Simulation summary

Task: estimate the r²SCAN+rVV10 result for the (101) surface of Mg2ZnAs2 (Ibca).
Answer: surface energy 0.77 J/m2

Task: estimate the r²SCAN, against HSE06's band edges result for Ti on Sn's site in BeZnSn2As4 (I-4).
Answer: defect's acceptor level, above the valence-band top 0.80 eV and defect's deepest level, from the nearer band edge 0.35 eV

Task: estimate the r2SCAN meta-GGA result for tetragonal LaAu2Al2 (P4/nmm, tetragonal).
Answer: shear modulus 42 GPa and Young's modulus 111 GPa

Q: What does DFT (PBEsol) give for the (113) surface of orthorhombic W3Cr5 (Amm2, orthorhombic) (without spin polarization)?
A: The surface energy is 3.59 J/m2.

Task: estimate the DFT (PBEsol) result for the (101) surface of tetragonal Nb2OsB2 (P4/mnc, tetragonal).
Answer: work function 4.53 eV

Q: What does r²SCAN+rVV10 give for monoclinic Sc2GeO5 (C2/c, monoclinic)?
A: The bulk modulus is 157 GPa.

Task: estimate the r2SCAN meta-GGA result for the (01-12) surface of rhombohedral Ba4PtO6 (R-3c, rhombohedral).
Answer: surface energy 0.90 J/m2

Task: estimate the r2SCAN meta-GGA result for the (40-1) surface of BaPd3Bi2 (C2/m).
Answer: work function 3.01 eV

Q: What does r2SCAN meta-GGA give for tetragonal Tb5Zn4In (P4/mmm, tetragonal)?
A: The volume is 23.4 Å³/atom.

Q: What does r2SCAN meta-GGA give for trigonal Ga16MoSi15O48 (P312, trigonal)?
A: The formation energy is -2.40 eV/atom.

Q: What does r²SCAN+rVV10 give for the (10-10) surface of wurtzite magnesium sulfide (P6_3mc, hexagonal)?
A: The semilocal ionisation energy is 6.80 eV and the semilocal electron affinity is 2.66 eV.

Task: estimate the r2SCAN meta-GGA result for orthorhombic Al7Ta16SbO48 (Fmmm, orthorhombic).
Answer: bulk modulus 226 GPa

Q: What does r2SCAN meta-GGA give for tetragonal Y2CoAl4Ge2 (I4/mmm, tetragonal)?
A: The calculated band gap is 0.00 eV.

Task: estimate the r2SCAN meta-GGA result for orthorhombic FeBeB (Cmcm, orthorhombic).
Answer: density 5.24 g/cm³, energy above competing phases 47 meV/atom, cohesive energy 5.10 eV/atom and states at Fermi level 0.26 per eV per atom

Task: estimate the r²SCAN+rVV10 result for the (100) surface of tetragonal LiSc3O4 (I4/mmm, tetragonal).
Answer: surface energy 1.37 J/m2

Q: What does HSE06 hybrid DFT give for monoclinic Sr7Bi16TiO48 (C2/m, monoclinic)?
A: The density is 7.15 g/cm³ and the energy above competing phases is 116 meV/atom.

Task: estimate the r2SCAN meta-GGA result for orthorhombic PuPt (Cmcm, orthorhombic).
Answer: shear modulus 30 GPa and Young's modulus 82 GPa

Task: estimate the r2SCAN meta-GGA result for monoclinic Ba5Mg4Au4 (C2/m, monoclinic).
Answer: volume 34.8 Å³/atom

Task: estimate the r²SCAN+rVV10 result for trigonal Pt2InTe3 (P-3m1, trigonal).
Answer: density 9.87 g/cm³, energy above competing phases -2 meV/atom, cohesive energy 4.18 eV/atom and states at Fermi level 0.26 per eV per atom

Task: estimate the r²SCAN+rVV10 result for MgCdS2 (P-4m2).
Answer: volume 23.7 Å³/atom

Task: estimate the r2SCAN meta-GGA result for orthorhombic Y2Ni5Si3 (Ibam, orthorhombic).
Answer: bulk modulus 147 GPa

Task: estimate the py-sc-fermi, on r²SCAN's energies with HSE06's band edges result for Ca2Ge (Pnma).
Answer: log10 of the free electrons per cm³ at 300 K 19.7, Fermi level at 300 K, below the conduction-band bottom -0.11 eV and log10 of the dissolved donor atoms per cm³ 19.7

Q: What does r²SCAN+rVV10 give for the (101) surface of olivine lithium iron phosphate?
A: The semilocal electron affinity is 1.80 eV and the semilocal ionisation energy is 3.14 eV.

Q: What does r2SCAN meta-GGA give for orthorhombic TiPdCu2 (Pmmn, orthorhombic)?
A: The shear modulus is 54 GPa and the Young's modulus is 146 GPa.

Q: What does r²SCAN+rVV10 give for bromellite (beryllium oxide)?
A: The binding energy of a hydrogen-like donor is 220.0 meV, the orbital radius of a hydrogen-like donor is 4.8 Å and the static permittivity that screens a point charge is 6.9.

As measured, As4O6 (Fd-3m) has a band gap of 4.0 eV (senarmontite type).
Task: estimate the PBE0 result for arsenolite (arsenic trioxide).
Answer: band gap by PBE0 6.15 eV

Task: estimate the r2SCAN meta-GGA result for the (211) surface of ZrCu4Ag (F-43m).
Answer: surface energy 1.85 J/m2

Task: estimate the DD-RSH-CAM with spin-orbit coupling result for YZnAsO (P4/nmm).
Answer: calculated excess of the least direct gap over the band gap by DD-RSH-CAM 0.00 eV

Task: estimate the r2SCAN meta-GGA result for hexagonal MgAu5 (P-62m, hexagonal).
Answer: bulk modulus 134 GPa

Q: What does r²SCAN+rVV10 give for the (110) surface of monoclinic AgGaTeSe (Cc, monoclinic)?
A: The surface energy is 0.44 J/m2.

Q: What does r2SCAN meta-GGA give for the (110) surface of tetragonal SnSiSe4 (I-4, tetragonal)?
A: The ionization potential is 5.77 eV.

As measured, LiPN2 (I-42d) has a volume of 9.31 Å³/atom (diffraction).
Task: estimate the r²SCAN+rVV10 result for tetragonal LiPN2 (I-42d, tetragonal).
Answer: volume 9.2 Å³/atom